Benchmark for tetragonal Ru2Si3

Volume. In the lab it is 13.47 Å³/atom (diffraction). Calculations give 14.02 Å³/atom with SevenNet-l3i5 (machine-learned potential), 13.63 Å³/atom with PBEsol, 13.57 Å³/atom with PET-OMat-S+D3(BJ) (machine-learned potential), 13.97 Å³/atom with PET-OMat-S (machine-learned potential), 13.79 Å³/atom with PET-MAD-S 1.6 (machine-learned potential), 13.53 Å³/atom with HSE06, 13.89 Å³/atom with MACE-MPA-0 (machine-learned potential), 14.14 Å³/atom with PBE, 13.74 Å³/atom with r2SCAN, 13.67 Å³/atom with r2SCAN+rVV10 and 13.56 Å³/atom with PET-MAD-S 1.6+D3(BJ) (machine-learned potential).

Lattice constant a. Measurements give 5.52 Å (tetragonal) and 5.526 Å (diffraction). Calculations give 5.572 Å with r2SCAN and 5.55 Å with PBEsol.

Band gap. In the lab it is 0.44 eV (tetragonal (high-temperature), high-temperature phase, from resistivity, resistivity vs temperature). Calculations give 0.87 eV with HSE06, 0.78 eV with GW (G0W0 from r2SCAN), 0.80 eV with HSE06@PBE, 0.37 eV with PBEsol, 0.52 eV with SCAN+rVV10, 0.52 eV with r2SCAN, 0.89 eV with TPSSh, 0.42 eV with WC, 0.51 eV with TASK, 0.48 eV with MS2, 0.36 eV with PBEsol+DMFT, 0.37 eV with PBE, 0.49 eV with r2SCAN+rVV10 and 0.43 eV with GLLB-SC.

Lattice constant c. In the lab it is 8.823 Å (diffraction). Calculations give 8.864 Å with r2SCAN and 8.845 Å with PBEsol.

Density. Measurements give 6.96 g/cm³ (tetragonal, 300 K), 6.93 g/cm³ (tetragonal, X-ray density) and 6.83 g/cm³ (tetragonal). Calculations give 7.03 g/cm³ with HSE06, 6.92 g/cm³ with r2SCAN, 6.981 g/cm³ with PBEsol and 6.96 g/cm³ with r2SCAN+rVV10.